How well do first-principles methods describe Ni3ZnB2 (C2/m)?

Volume
- calculated, r²SCAN: 9.18 Å³/atom
- calculated, PBE: 9.47 Å³/atom
- experiment: 9.49 Å³/atom (293 K, diffraction)

Poisson's ratio
- calculated, r²SCAN: 0.31
- experiment: 0.29 (ceramic, resonant ultrasound spectroscopy)